{"formula": "CsCl-type SrTe", "sg": "Pm-3m", "xc": "HSE06 hybrid DFT", "theoretical band-gap energy [eV]": 1.06, "experiment": "SrTe (Fm-3m): smallest direct gap 3.6 eV (optical spectroscopy)"}
{"formula": "FeNi₂Al₃", "sg": "P3̄m1", "case": "double counting: fixed, kelvin: 600", "xc": "PBEsol+DMFT at 600 K with a fixed double counting", "magnetic-ion share of the DMFT DOS at the gap edge where that share is smaller (0 if gapless or if a wide band sets the gap) [%]": 0.0}
{"formula": "CaB₂O₄", "sg": "Pna2₁", "xc": "r2SCAN meta-GGA", "calculated density [g cm⁻³]": 3.36, "energy of cohesion [eV atom⁻¹]": 6.60, "experiment": "density 3.052 g/cm³ (III, high-pressure form)"}
{"formula": "KCuF2", "sg": "I41/amd", "xc": "HSE06 hybrid DFT", "V/N [Å³ per atom]": 17.4}
{"formula": "BaCoP", "sg": "P63/mmc", "xc": "a learned potential, on a structure that the potential relaxed and DFT didn't", "MLIP-relaxed volume (no DFT relaxation) [Å³ per atom]": 22.06, "formation energy from a machine-learning potential on its own relaxed structure without DFT relaxation [eV atom⁻¹]": -0.676, "MLP-predicted formation energy with respect to competing phases for a structure relaxed by the MLP only, without DFT [meV per atom]": 195}
{"formula": "Pd₂HgIn", "sg": "P4/mmm", "xc": "r2SCAN meta-GGA", "magnetic moment per atom [Bohr magnetons per atom]": 0.00}
{"formula": "TiTeI", "sg": "P-3m1", "xc": "rev-vdW-DF2", "remark": "the magnetic order is undecided", "max. atomic moment [Bohr magnetons]": 0.73, "magnetisation μ_0M [T]": 0.12, "modulus of the electron spin polarization P(E_F) [%]": 52, "energy by which FM order is favored over the best competing order [meV per magnetic atom]": 4}
{"formula": "AgBiTeI₂", "sg": "P3m1", "xc": "r²SCAN+D4", "formation enthalpy [eV atom⁻¹]": -0.33}
{"formula": "Ra2PtUO6", "sg": "I4/m", "xc": "r²SCAN+rVV10", "formation enthalpy [eV atom⁻¹]": -2.75}
{"formula": "V₂O₅", "sg": "P2₁", "xc": "r2SCAN meta-GGA", "theoretical smallest valence-to-conduction band separation at the same k-point [eV]": 2.25, "experiment": "V2O5 (Pmmn): smallest direct gap 2.3 eV (powder, diffuse reflectance)"}
{"formula": "Li₃Cu₂O₄", "sg": "C2/m", "xc": "r2SCAN meta-GGA", "remark": "the magnetic order is undecided", "max. atomic moment [Bohr magnetons]": 0.36, "magnetisation μ_0M [T]": 0.13, "modulus of the electron spin polarization P(E_F) [%]": 100}
{"formula": "KLi₂Sb", "sg": "R3̄m", "xc": "r²SCANh", "magnetic moment per atom [Bohr magnetons per atom]": 0.00}
{"formula": "Be2VN3", "sg": "Cc", "xc": "r2SCAN meta-GGA", "magnetic moment per atom [Bohr magnetons per atom]": 0.00}
{"formula": "BeAl₂O₄", "sg": "Fd3̄m", "xc": "PBE0", "theoretical smallest valence-to-conduction band separation at the same k-point [eV]": 9.45, "calculated density [g cm⁻³]": 3.72, "experiment": "BeAl2O4 (chrysoberyl, Pnma): density 3.7 g/cm³ (mineral specific gravity); BeAl2O4 (Pnma): band gap 9.0 eV (single crystal, 300 K, estimate from VUV reflection and luminescence excitation spectra)"}
{"formula": "LiNiPtGe", "sg": "Pmmm", "xc": "r2SCAN meta-GGA", "modulus of elasticity in shear [GPa]": 73, "Young's modulus of elasticity [GPa]": 188}
{"formula": "Rb₂RaSiS₄", "sg": "I4̄2m", "xc": "r²SCAN+rVV10", "theoretical band-gap energy [eV]": 3.28}